Within r2SCAN+D3, KCu2VS4 (space group No. 40) is found to have a density of 3.37 g/cm³ and an energy above competing phases of -8 meV/atom.
PbFe2V2O8F2 (space group C2/m) was studied in r2SCAN+U, where its magnetic moment equals 0.00 μB per atom.
Within r2SCAN+U, SrMn(AsO4)2 (space group No. 147) (element: Li) is found to have a theoretical band gap once filled with Li of 3.03 eV.
Tl3NbO4 (space group R3m) was studied in HSE06, where its theoretical least direct gap equals 3.51 eV.
MoSi2-type Zr2Pd was studied in r2SCAN, where its theoretical band gap equals 0.00 eV.
Within r2SCAN, GdPt2 (space group No. 62) is found to have a volume of 20.0 Å³ per atom. Experiment gives GdPt2 (Fd-3m) a volume of 18.54 Å³/atom (diffraction).
Within r2SCAN+rVV10, Ba3FeTe2I4 (space group No. 84) is found to have a volume of 37.5 Å³ per atom.
CaBe2Ge2-type YIr2Si2 was studied in PBE, where its formation energy equals -1.06 eV per atom.